Simulation summary

Formula	Symmetry	System	Theory	Remark	Result	experimental value
Ag2Sc2S3Se	C2, no. 5	-	DFT-r2SCAN	-	lowest optical-branch frequency at the BZ center (negative for an imaginary mode) 25.18 1/cm	-
Ca2NiAuIn4	Amm2, no. 38	-	MACE-MPA-0 (machine-learned potential)	-	polycrystalline transverse sound velocity 1.821 km/s; Debye temperature (elastic) 212.1 K	-
FeNi2Te4	C2/m, no. 12	at 5 GPa	PET-OMat-S (machine-learned potential)	without LO-TO splitting	maximum zone-center phonon frequency (no LO-TO splitting) 227 1/cm	-
MoVS4	P-6m2, no. 187	-	SCAN	-	DOS near EF (about ±0.2 eV) 0.153 states/eV per atom; near-EF spin polarization -71.44 %; largest single-site spin moment (m_max) 1.004 μB	-
Sr2AuO2I	R-3m, no. 166	-	r²SCAN50	-	theoretical minimum direct band gap 6.649 eV	-
Zn2SnSeS3	Cm	-	PET-OMat-S (machine-learned potential)	-	Voigt–Reuss–Hill shear modulus 21.99 GPa; polycrystalline Young's modulus (Hill) 54.31 GPa; highest zone-center phonon frequency of the computed cell 325.5 1/cm; mixing energy relative to Zn2SnSe4 and Zn2SnS4 in the I-42m structure 2.789 meV/atom; ν_VRH 0.235; vL (polycrystal) 3.904 km/s	-
TaRhCo	P63/mmc, no. 194	-	DFT-r2SCAN	-	volume 13.7 Å³ per atom	-
Y2ZrIn2	Immm, no. 71	-	DFT-r2SCAN	-	mass per unit volume 6.056 g/cm^3; average nearest-neighbor distance 3.040 angstrom; lattice constant a 4.466 angstrom; cell parameter along the b axis 6.643 angstrom; lattice parameter c 9.217 angstrom; average distance from the Zr site to its 4 nearest neighbors 2.915 angstrom	-
In3GaAl2N6	P3m1, no. 156	+2.4% biaxial strain in the (0001) plane	PET-OMAD-S (machine-learned potential)	-	lowest optical-branch frequency at the BZ center (negative for an imaginary mode) 52.88 1/cm	-
Mg5S4Te	I-4m2	-	DFT-HSE06	-	theoretical minimum direct band gap 2.839 eV	-
LaInF6	R-3, no. 148	-	DFT-PBEsol	-	Voigt–Reuss–Hill shear modulus 19.78 GPa; polycrystalline Young's modulus (Hill) 45.44 GPa; elastic stiffness constant C11 47.09 GPa; elastic stiffness constant C12 -5.25 GPa; elastic stiffness constant C13 19.09 GPa	-
NiAu2CuSn2	Immm, no. 71	at 8 GPa	vdW-DF	-	DOS near EF (about ±0.2 eV) 0.438 states/eV per atom	-
Ni5PtB6	Cm	-	DFT-HSE06	-	theoretical Eg 0.00 eV	-
YCoBN	P4/nmm	-	DFT-PBEsol	-	lowest optical-branch frequency at the BZ center (negative for an imaginary mode) 149.0 1/cm; phonon-limited in-plane resistivity ρab at 300 K 12.87 micro-ohm cm; ρc (phonon-limited, 300 K) 14.90 micro-ohm cm; electron-phonon coupling parameter 0.115; electronic mean free path ℓ at 300 K 21.87 nm	-
CdHgZn2S4	I-42m, no. 121	-	DFT-HSE06	-	theoretical minimum direct band gap 2.028 eV	-
ordered SrS0.25Se0.75	Pmmm, no. 47	-	WC	-	volume 29.1 Å³ per atom	-
VMnGa	I4mm, no. 107	-	DFT (LDA)	-	DOS near EF (about ±0.2 eV) 1.072 states/eV per atom; Fermi velocity averaged over the Fermi surface 2.037 10⁵ m/s	-
ordered Sc0.25Al0.75N	Amm2, no. 38	-1.6% uniaxial strain along [010]	DD-r²SCANH	-	theoretical minimum direct band gap 5.003 eV	-
tetragonal SrHfO3	I4/mcm	-	mTASK	-	theoretical minimum direct band gap 5.772 eV	SrHfO3 (Pnma): band gap 6.1 eV (film, spectroscopic ellipsometry)
Ca4Zn	I4/m, no. 87	on the lattice of Sr4Zn	DFT-HSE06	-	theoretical Eg 0.00 eV	-
GaSnIO6	P312, no. 149	-	SevenNet-l3i5 (machine-learned potential)	-	elastic stiffness constant C44 31.91 GPa; ν_VRH 0.305; vL (polycrystal) 4.839 km/s; polycrystalline transverse sound velocity 2.564 km/s; Debye temperature (elastic) 356.4 K	-
ordered Rb1.5Na1.5As	R-3m, no. 166	-	N12-SX	doubtful	mh* (harmonic average over directions) 2.796 m_0	-
KO	P42/mnm, no. 136	-	DFT-r2SCAN	doubtful: it relaxed to a cell whose proportions differ from the given one's by over 8%	strong-absorption onset (α = 10 μm⁻¹) 5.808 eV; reflectance at 589 nm 5.824 %; n at 589 nm 1.636; 589 nm extinction coefficient 0.000; n at 193 nm 1.750; 193 nm extinction coefficient 0.295	-
Ti2AgNiAl2	P-6m2, no. 187	-	DFT-r2SCAN	-	(ρλ)_c 4.373 10⁻¹⁶ Ω m²	-